Task: estimate the rSCAN result for CsLiCdS2 (cesium lithium cadmium sulfide) (space group No. 156).
Answer: calculated min. direct gap 1.917 eV

Task: estimate the HSE06+D3(BJ) result for AsF3 (space group Pna21) (at 4.5 GPa).
Answer: calculated min. direct gap 6.623 eV

Task: estimate the HSEsol result for GaIn4As3P2 (space group No. 160).
Answer: calculated min. direct gap 0.580 eV and hole eff. mass (directional harmonic avg.) 0.117 m_0

Q: What does TASK give for delafossite CuGaO2 (space group R-3m)?
A: The calculated min. direct gap is 2.602 eV.
In the lab, CuGaO2 (Pna21) shows an optical gap of 1.47 eV (at an unstated temperature, by diffuse reflectance, on a powder).

Q: What does DD-RSH-CAM give for Rb2LiYBr6 (space group Fm-3m) (on the lattice of Rb2LiYCl6)?
A: The calculated min. direct gap is 6.448 eV.

Q: What does HSE06+D3(BJ) give for BSF (space group No. 160)?
A: The calculated min. direct gap is 5.898 eV.

Task: estimate the HSE06 hybrid DFT result for HfGe2TiO8 (space group No. 65).
Answer: calculated min. direct gap 3.101 eV

Task: estimate the GGA-PBEsol result for InMoO4F (space group No. 12) (ε_[001] = +1.5%, uniaxial).
Answer: calculated min. direct gap 3.951 eV

Task: estimate the rMS-RPBEl result for Cd3ZnSe4 (cadmium zinc selenide) (space group No. 160).
Answer: calculated min. direct gap 0.926 eV

Task: estimate the HSE06 hybrid DFT result for Sn5SeTe4 (space group R-3m) (remark: doubtful: the gap is so narrow that the bands may be crossed or inverted).
Answer: calculated min. direct gap 0.124 eV

Task: estimate the GW (G0W0 from r2SCAN) result for InAl2P2As (space group I-4m2) (-3% biaxial strain in the (110) plane).
Answer: calculated min. direct gap 2.329 eV

Task: estimate the GLLB-SC result for BaPbBO3Br (space group No. 143) ((0001) plane strained biaxially by +2.4%).
Answer: calculated min. direct gap 6.972 eV

Q: What does TM give for alpha-PbO2-type GeO2 (space group No. 60) (+3.6% shear deformation between [001] and [010])?
A: The calculated min. direct gap is 2.083 eV.
Experimentally, unstrained GeO2 (rutile, P42/mnm) has a band gap of 4.68 eV (10 K, optical absorption).

Q: What does GGA-PBEsol give for AgZn3InS5 (space group P1)?
A: The calculated min. direct gap is 1.181 eV.

Task: estimate the HSE06 hybrid DFT result for Al2B3N5 (space group No. 119) (at 4 gigapascals).
Answer: calculated min. direct gap 4.632 eV

Task: estimate the HISS result for CaLa2ZrO6 (calcium lanthanum zirconium oxide) (space group No. 146).
Answer: calculated min. direct gap 6.933 eV

Task: estimate the MS2 result for MgCu2GeTe4 (space group I-42m) (at 2 GPa).
Answer: calculated min. direct gap 0.481 eV

Q: What does HSE06 hybrid DFT give for NaLiCuPS4 (space group No. 82) ((001) biaxial strain, ε∥ = +1.6%, ε⊥ = 0)?
A: The calculated min. direct gap is 3.370 eV.

Task: estimate the M06-2X result for Sc3CuO6 (space group P-1).
Answer: calculated min. direct gap 5.723 eV

Task: estimate the r2SCAN50 result for In3PAsSb (space group No. 44).
Answer: calculated min. direct gap 2.475 eV

Q: What does BEEF-vdW give for MgAl2Te4 (space group R-3m)?
A: The calculated min. direct gap is 0.651 eV.

Q: What does DD-r2SCANH give for delafossite LaCuO2 (space group No. 166)?
A: The calculated min. direct gap is 4.736 eV.

Q: What does DFT-LDA give for half-Heusler YNiSb ((001) plane strained biaxially by -2.4%)?
A: The calculated min. direct gap is 1.211 eV.

Task: estimate the mBJ result for RbLiSnCl6 (rubidium lithium tin chloride) (space group No. 149).
Answer: calculated min. direct gap 4.463 eV

Task: estimate the WC result for CdHgZn2S4 (cadmium mercury zinc sulfide) (space group No. 111).
Answer: calculated min. direct gap 0.754 eV

Q: What does HSE06 hybrid DFT give for KInC2O6 (space group No. 148) ((0001) biaxial strain, ε∥ = +1.6%, ε⊥ = 0)?
A: The calculated min. direct gap is 5.755 eV, the strain-induced change in total energy is 3.432 meV atom⁻¹ and the ⟨σ∥⟩ (tension positive) is 2.516 GPa.

Task: estimate the HISS+SOC result for K2HgPbO4 (potassium mercury lead oxide) (space group No. 10).
Answer: calculated min. direct gap 2.213 eV and hole eff. mass (directional harmonic avg.) 1.356 m_0

Q: What does HSE06 hybrid DFT give for CdBe4S2Se3 (space group No. 44) (ε_[010] = +1.5%, uniaxial)?
A: The calculated min. direct gap is 3.161 eV.

Task: estimate the r2SCANh result for PbHgSeTe (space group P3m1).
Answer: calculated min. direct gap 0.424 eV

Q: What does HISS give for In3AlSb4 (space group Pm) (on the lattice of Ga3AlSb4)?
A: The calculated min. direct gap is 1.540 eV.

Q: What does HISS give for In2BNP2 (space group No. 8) (ε_[001] = -0.75%, uniaxial)?
A: The calculated min. direct gap is 1.187 eV, the strain-induced change in total energy is 0.411 meV atom⁻¹ and the uniaxial normal stress (compression negative) is -1.061 GPa.

Task: estimate the vdW-DF3-opt1 result for LiAgIn2Te4 (lithium silver indium telluride) (space group No. 82).
Answer: calculated min. direct gap 0.758 eV